DFT results

In the lab, MgGeN2 (Pna21) shows a band gap of 4.28 eV (film, optical transmittance). When wurtzite-derived MgGeN2 is calculated with an optimally tuned hybrid with spin-orbit coupling, the calculated band gap Eg is 4.68 eV.